Simulation summary

Q: What does PBE give for V3Fe3Sn2 (P-6m2)?
A: The volume per atom is 14.7 Å³ per atom.

Q: What does revPBE give for Al2AsSb (P3m1)?
A: The calculated bandgap energy is 0.36 eV.

Q: What does r²SCAN give for WMoPt3Al7 (P312) (remark: doubtful: it includes the strain energy of another functional's geometry)?
A: The ΔEf is -0.42 eV per atom.

Task: estimate the PBE result for TiMo (Cmmm) (at 12 GPa).
Answer: electronic density of states at the Fermi level N(EF) 1.094 states/eV per atom and average vF 4.769 10⁵ m/s

Task: estimate the r²SCAN result for RhNiAl2 (P4/mmm) (+1.2% [001] uniaxial strain).
Answer: near-Fermi-level density of states (DOS, window half-width ≈ 0.2 eV) 0.410 states/eV per atom and average vF 4.794 10⁵ m/s

Experiment gives SiO2 (P6222) a volume of 13.23 Å³/atom (diffraction).
Task: estimate the MS2 result for β-quartz silica.
Answer: volume per atom 13.7 Å³ per atom

Q: What does PBE0 give for GaAlN2 (P3m1)?
A: The calculated Eg (direct) is 4.920 eV.

Task: estimate the PBE+D3(BJ) result for Ga2AlB3N6 (P3m1).
Answer: near-Fermi-level density of states (DOS, window half-width ≈ 0.4 eV) 0.260 states/eV per atom

Q: What does HSE06@PBE give for ordered Ge0.125Si0.875C (P3m1)?
A: The calculated bandgap energy is 2.79 eV.

Q: What does MACE-MPA-0+D3(BJ) (machine-learned potential) give for ordered MgS0.5Te0.5 (P3m1) (ε_biax = +2% in the (11-20) plane)?
A: The ΔE vs. the undeformed cell is 4.054 meV per atom and the average of the two in-plane principal stresses (tension taken as positive) is 1.214 GPa.

Q: What does MACE-MPA-0 (machine-learned potential) give for Rb2KNbO8 (I-42m)?
A: The bulk modulus B is 37 GPa.

Q: What does PET-OMat-S (machine-learned potential) give for Si5GeN8 (Pm) (+2% biaxial strain in the (001) plane)?
A: The ΔE vs. the undeformed cell is 11.34 meV per atom and the average of the two in-plane principal stresses (tension taken as positive) is 8.083 GPa.

Q: What does PBEsol give for LaRh3Ga2 (P6/mmm) (ε_biax = -2% in the (0001) plane)?
A: The unit cell dimension a is 5.461 Å, the unit cell dimension c is 3.886 Å, the mass density is 9.714 g/cm^3, the avg. NN distance rNN is 2.610 Å, the min. Ga–1NN distance is 2.502 Å and the maximum distance from Ga to its first-shell neighbors is 2.502 Å.

Q: What does PBE give for KLaSn2O6 (Pmm2)?
A: The mean high-frequency relative permittivity is 4.732, the polarization-averaged long-wavelength refractive index is 2.175 and the lowest optical phonon frequency at Γ (imaginary shown as negative) is 14.59 cm^-1.

Q: What does MACE-MPA-0 (machine-learned potential) give for In2AlP3 (I-4m2) (on the lattice of In2AlAs3)?
A: The Hill shear modulus is 31.08 GPa, the polycrystalline Young's modulus (Hill) is 76.10 GPa, the C11 is 94.24 GPa, the C12 is 12.33 GPa, the C13 is 31.73 GPa and the C33 is 73.88 GPa.

Q: What does PBEsol give for Fe2Ni (I4/mmm)?
A: The total magnetic moment per atom is 1.78 Bohr magnetons per atom.

Q: What does rSCAN give for LiMn2Se4 (Fd-3m)?
A: The near-Fermi-level density of states (DOS, window half-width ≈ 0.4 eV) is 0.353 states/eV per atom, the spin polarization near the Fermi level is 98.86 % and the largest atomic spin magnetic moment is 3.643 μ_B.

Task: estimate the revPBE result for Pb2ZrSnO6 (R3m).
Answer: ΔEf -1.79 eV per atom

Q: What does PBE+U give for Cs2Fe3TiF12 (C2/m)?
A: The total magnetic moment per atom is 0.22 Bohr magnetons per atom.

Task: estimate the r²SCAN result for Pb2GaNbO6 (P4/mmm) (lattice parameters set to Pb2InNbO6 values).
Answer: calculated Eg (direct) 1.813 eV

When MgSiO3 (enstatite, Pbca) is measured, the band gap is 8.8 eV (300 K, normal-incidence specular reflectance).
Q: What does HSE06@PBE give for MgSiO3 (C2/m)?
A: The calculated bandgap energy is 6.56 eV.

Task: estimate the EAM (force field) result for L12 PdAu3 (Pm-3m) (-1.5% [001] uniaxial strain).
Answer: volume per atom 16.4 Å³ per atom

Task: estimate the PBEsol result for Y2Si2O7 (yttrium disilicate) (P21/m) (-2% [100] uniaxial strain).
Answer: CBM effective mass 0.48 m_e

Task: estimate the PBEsol result for CdGeCO (P3m1) (lattice parameters set to SnGeCO values).
Answer: near-Fermi-level density of states (DOS, window half-width ≈ 0.2 eV) 0.510 states/eV per atom and average vF 3.904 10⁵ m/s

In experiments on Fe3Ga (Fm-3m), the ordered moment is 2.5 μB (for Fe).
Task: estimate the SCAN result for D03 Fe3Ga.
Answer: near-Fermi-level density of states (DOS, window half-width ≈ 0.2 eV) 0.992 states/eV per atom, average vF 2.760 10⁵ m/s, spin polarization near the Fermi level -65.28 % and largest atomic spin magnetic moment 2.615 μ_B

Task: estimate the SevenNet-0 (machine-learned potential) result for ScNbO4 (scandium niobate) (P-4m2).
Answer: volume per atom 10.7 Å³ per atom

Task: estimate the PBEsol result for ScInO3 (R3c) (ε_biax = -1% in the (0001) plane).
Answer: volume per atom 12.0 Å³ per atom

Task: estimate the PBE result for Ag6SnSb (Pmm2).
Answer: near-Fermi-level density of states (DOS, window half-width ≈ 0.2 eV) 0.250 states/eV per atom

Task: estimate the PET-OMat-S (machine-learned potential) result for VNbC2 (P-6m2) (at 15 GPa).
Answer: volume per atom 10.0 Å³ per atom

Q: What does LDA give for CaCuOS (Pmmm) (remark: doubtful)?
A: The near-Fermi-level density of states (DOS, window half-width ≈ 0.2 eV) is 0.254 states/eV per atom.

Q: What does PET-MAD-S 1.6 (machine-learned potential) give for Ge7Si5 (C2)?
A: The lowest optical phonon frequency at Γ (imaginary shown as negative) is 89.40 cm^-1.

Task: estimate the LDA result for MoSiC2 (P63mc) (ε_biax = +1% in the (0001) plane).
Answer: near-Fermi-level density of states (DOS, window half-width ≈ 0.2 eV) 0.344 states/eV per atom